compound; space group; case; functional; result; observed
hexagonal AgInSn; P63mc; -; AM05; computed band gap 0.0 eV; -
YSF; P63mc; -; HSE06; computed direct band gap 4.588 eV; -
double perovskite Ba2ScNbO6; -; at 4 GPa; SCAN+rVV10; computed direct band gap 3.280 eV; -
cubic Y3InO; Pm-3m; fixed Y3AlO cell; WC; N(E) within ~0.2 eV of E_F 0.518 states/eV per atom; -
monoclinic Cd2Zr3O8; C2/m; -; SevenNet-0 (machine-learned potential); lowest optical-branch frequency at the BZ center (negative for an imaginary mode) 80.71 cm^-1; -
C49 TiSi2; -; -1% (100) biaxial strain; r²SCAN; average volume per atom 14 Å³/atom; unstrained TiSi2 (Fddd): volume = 14.14 Å³/atom (diffraction)
orthorhombic TiZnAl; Immm; -; r²SCAN; "N(E) within ~0.2 eV of E_F 0.358 states/eV per atom; direction-averaged ω_p 2.487 eV; orientationally averaged ρλ figure of merit 29.21 10⁻¹⁶ Ω m²"; -
tetragonal HfPtPdCu; I-4m2; -; r²SCAN; ΔE_f -0.8 eV atom⁻¹; -
rutile GeO2; P42/mnm; -; SCAN+rVV10; relative energy vs. the Pa-3 polymorph -218.6 meV/atom; -
orthorhombic Ru2ZnAl3; Cmmm; -; PBEsol+DMFT; "largest paramagnetic-state d-shell local moment at long times 0.093 μB; max. d-shell μ_inst 1.364 μB; QP mass enhancement 1.101"; -
monoclinic CaBiTe3; C2/m; -; PBEsol; conduction-band effective mass 1.00 m₀; -
hexagonal Hf2Ti2Al3; P6/mmm; -; PBEsol; computed band gap 0.0 eV; -
cubic La3AlC; Pm-3m; -; LAK; average volume per atom 29 Å³/atom; -
orthorhombic Sr3Al2SnGe; Imm2; -; LDA; N(E) within ~0.2 eV of E_F 0.318 states/eV per atom; -
NbHf3C4; Pmmm; -; rev-vdW-DF2; N(E) within ~0.2 eV of E_F 0.223 states/eV per atom; -
hexagonal HfAuAl; P63/mmc; fixed NbAuAl cell; r2SCAN-L; N(E) within ~0.2 eV of E_F 0.730 states/eV per atom; -